According to DFT (r2SCAN), K3NaCu2F9 in P-3m1 has a formation energy of -2.5 eV/atom.

According to r²SCAN+rVV10, AgGe5Te6 in C2/m has a formation energy of 0.0 eV/atom.

At the DFT (r2SCAN) level, RuSrPH in P4/nmm shows a formation energy of -0.9 eV/atom.

According to r²SCAN+rVV10, C16H17NO3S2 in P-1 has a formation energy of -0.2 eV/atom.

At the DFT (r2SCAN) level, Sn2RhCoTi2Li2 in P-4m2 shows a formation energy of -0.5 eV/atom.

According to r²SCAN+rVV10, AsPoBr in P3m1 has a formation energy of -0.2 eV/atom.

According to DFT (r2SCAN), NbCo in R-3m has a formation energy of -0.1 eV/atom.

According to r²SCAN+rVV10, CsTlSiSe2S in C2/m has a formation energy of -0.9 eV/atom.

According to DFT (r2SCAN), CuPt4Pd in P4/mmm has a formation energy of -0.1 eV/atom.

According to r²SCAN+rVV10, C8H12N6NiO6 in P21/c has a formation energy of -0.5 eV/atom.

According to DFT (r2SCAN), Ir5TaSc2B2 in P4/mbm has a formation energy of -0.9 eV/atom.

At the DFT (r2SCAN) level, Bi2Pd3Sb in Cmcm shows a formation energy of -0.3 eV/atom.

At the DFT (r2SCAN) level, AlZnHf6 in P4/mmm shows a formation energy of -0.2 eV/atom.

According to DFT (r2SCAN), Sn4InMg5 in P4/mmm has a formation energy of -0.1 eV/atom.

At the DFT (r2SCAN) level, PdLaF6 in Fm-3m shows a formation energy of -2.8 eV/atom.

At the r²SCAN+rVV10 level, AcEuCl4 in C2/c shows a formation energy of -2.6 eV/atom.

At the DFT (r2SCAN) level, RhGe in Pnma shows a formation energy of -0.6 eV/atom. As measured, RhGe (Pnma) has a formation enthalpy of -113.8 kJ/mol (direct synthesis calorimetry).

At the r²SCAN+rVV10 level, C12H8CdI2N4O in P21 shows a formation energy of -0.1 eV/atom.

At the DFT (r2SCAN) level, WCoNi6 in Fmmm shows a formation energy of 0.0 eV/atom.

At the r²SCAN+rVV10 level, Bi3CeTl4Se8 in R-3m shows a formation energy of -0.8 eV/atom.

At the r²SCAN+U level, CoZnP2O7 in C2 shows a formation energy of -2.2 eV/atom.

According to DFT (r2SCAN), AlCoPt2 in I4/mmm has a formation energy of -0.7 eV/atom.

According to DFT (r2SCAN), SnBa4P in C2/c has a formation energy of -0.8 eV/atom.

At the r²SCAN+rVV10 level, AlAg2Ba6 in Fmmm shows a formation energy of -0.2 eV/atom.